Computed values

Crystal	Space group	Case	Theory	Remark	Result	expt.
AlInN2(110) surface	I-42d	4.9 Å film	LDA	-	electron affinity χ 4.57 eV	-
Sr3P4	Fdd2	(010) surface, 12.9 Å film	optB88-vdW	-	ionization potential (IP) 3.47 eV	-
Ga2PAs	Pmn21	(100) surface, 5.9 Å film	PBEsol	-	ionization potential (IP) 5.20 eV	-
TiV3O8	P2/m	-	PBE	-	formation energy from the elements -2.57 eV/atom	-
AgCs2I6Sb	P4/mmm	-	LAK	-	theoretical E_gap 0.00 eV	-
SiC	P63/mmc	(10-10) surface, 9.9 Å film	PBE	-	density of states within about 0.2 eV of the Fermi energy 0.435 states/eV per atom	-
Al2CNTi4(10-10) surface	P-3m1	13.0 Å film	PBEsol	-	mean nearest-neighbor separation 2.233 angstrom; slab thickness between the outermost nuclei 11.81 angstrom; min. internuclear distance 2.002 angstrom	-
MoSe3TeW	P2/m	-	MACE-MPA-0+D3(BJ) (machine-learned potential)	-	lowest q = 0 optical phonon frequency ν_opt (minus sign if imaginary) 21.56 cm⁻¹	-
AlGaN2(11-20) surface	R3m	9.4 Å film	HSEsol	-	theoretical minimum vertical band gap 3.395 eV	-
As6BGa5	P3m1	neutral lithium at an interstitial site, 48-atom cell	PBEsol	-	highest spin moment of any atom 0.041 μB	-
GeSe	I4/mmm	-	rev-vdW-DF2	-	theoretical E_gap 0.00 eV	GeSe (Pnma): band gap = 1.0 eV (single crystal, optical absorption)
Cd3Se4Zn	Pmm2	-	PBEsol	-	directionally averaged hole effective mass (harmonic mean) 0.146 mₑ	-
GaScO3	R32	-	PBEsol	-	formation energy from the elements -2.75 eV/atom	-
γ-Ge3N4	-	-	PBEsol	-	V/N 10.0 A^3/atom	-
Al3GaSb4	P-43m	neutral antimony-on-aluminum antisite defect, 32-atom cell, from the pure elements	PBE	doubtful: it includes the strain energy of another functional's geometry	defect formation energy 2.07 eV	-
Cu2InGaO4	Pmma	neutral In vacancy, 32-atom cell, from the pure elements	PBEsol	-	defect formation energy 5.62 eV	-